formula  symmetry  theory  formation energy per atom [eV/atom]  experiment
GePt2SiY  P4/nmm  r²SCAN  -1.05  -
CaMnS3Sr  Pnma  r²SCAN  -1.95  -
Hf2O7Ra3  I4/mmm  r²SCAN  -3.42  -
Fe4MgRh5  P4/mmm  r²SCAN  -0.32  -
Pd2Pt5Zr  Fmmm  r²SCAN  -0.56  -
Co2TaTe2  Pnma  r2SCAN+rVV10  -0.26  -
AgLiSe4Y2  P2/m  r²SCAN  -1.68  -
F4InO2  C2/m  r2SCAN+rVV10  -1.63  -
BiCo4Cu3O12  Im-3  r2SCAN+U  -0.97  -
TlCu(CO3)(OH)  P63/m  r2SCAN+rVV10  -1.14  -
C22H28I2N4O2PtS2  P-1  r2SCAN+rVV10  -0.17  -
Heusler ScCu2Ga  Fm-3m  r²SCAN  -0.40  -
O10ThU4  C2  r2SCAN+U  -3.81  -
C11H8Fe2O8S3  P-1  r2SCAN+rVV10  -0.46  -
Cr13Mo3  Amm2  r²SCAN  0.09  -
GeNaO4Yb  Pnma  r²SCAN  -2.52  -
BaBr4Pu  C2/c  r2SCAN+rVV10  -2.22  -
Rb2Na2ThTe4  C2/m  r2SCAN+rVV10  -1.30  -
FeCo3  Pm-3m  r²SCAN  -0.01  -
AlMg3Rh4  R-3m  r²SCAN  -0.68  -
Hf2MgN3  Pnma  r²SCAN  -1.77  -
AuF6Mn  C2/c  r2SCAN+U  -1.93  -
CdK2Sn  Cmcm  r²SCAN  -0.29  -
zinc monoantimonide  Imm2  r2SCAN+rVV10  -0.02  ZnSb (Pbca): formation enthalpy -15.8 kJ/mol (298 K, drop solution calorimetry in liquid tin)